r2SCAN gives Co2Ge3Ni (Pnma, No. 62) a site magnetic moment (max.) of 0.88 Bohr magnetons. HSE06 gives Cu2GeRhSe4 (I-42m, No. 121) a site magnetic moment (max.) of 1.62 Bohr magnetons, a saturation magnetic polarisation Js of 0.00 T and an E(lowest non-FM order) − E(FM) of -88 meV per magnetic atom. r2SCAN gives Al11Co5Ni4 (R-3m, No. 166) a site magnetic moment (max.) of 0.65 Bohr magnetons, a saturation magnetic polarisation Js of 0.00 T, a magnitude of the spin polarisation P at the Fermi energy of 0.00 % and an E(lowest non-FM order) − E(FM) of -9 meV per magnetic atom. r2SCAN+rVV10 predicts that AlGdIn14Sb32Sn8Zn8 (P-4, No. 81) (remark: the magnetic order is undecided) has a site magnetic moment (max.) of 7.08 Bohr magnetons, a saturation magnetic polarisation Js of 0.04 T and an E(lowest non-FM order) − E(FM) of 0.0 meV per magnetic atom. r2SCAN gives NiAu2O2 (R-3m) a site magnetic moment (max.) of 0.79 Bohr magnetons, a saturation magnetic polarisation Js of 0.13 T, a magnitude of the spin polarisation P at the Fermi energy of 85 % and an E(lowest non-FM order) − E(FM) of 6 meV per magnetic atom. r2SCAN gives SnTi3 (Fm-3m, No. 225) a site magnetic moment (max.) of 1.30 Bohr magnetons, a saturation magnetic polarisation Js of 0.31 T, a magnitude of the spin polarisation P at the Fermi energy of 35 % and an E(lowest non-FM order) − E(FM) of 110 meV per magnetic atom. r2SCAN+U predicts that monoclinic NiO3Y perovskite has a site magnetic moment (max.) of 1.48 Bohr magnetons, a saturation magnetic polarisation Js of 0.22 T and an E(lowest non-FM order) − E(FM) of 29 meV per magnetic atom. As measured, it has an ordered moment of 1.4 μB (monoclinic distorted perovskite, insulating state, powder, for Ni). r2SCAN gives MnGe (P63/mmc) a site magnetic moment (max.) of 3.31 Bohr magnetons, a saturation magnetic polarisation Js of 1.10 T, a magnitude of the spin polarisation P at the Fermi energy of 25 % and an E(lowest non-FM order) − E(FM) of 54 meV per magnetic atom. In experiments on MnGe (B20, P213), the saturation moment per atom is 0.95 μB (in a saturating field, 5 K, approximate; field-induced technical saturation above about 13 T, helimagnet, magnetization curves). In experiments on MnGe (P213), the ordered moment is 1.81 μB (for Mn, in a model of a helix of constant moment, at 1.8 K, by neutron diffraction, on a powder).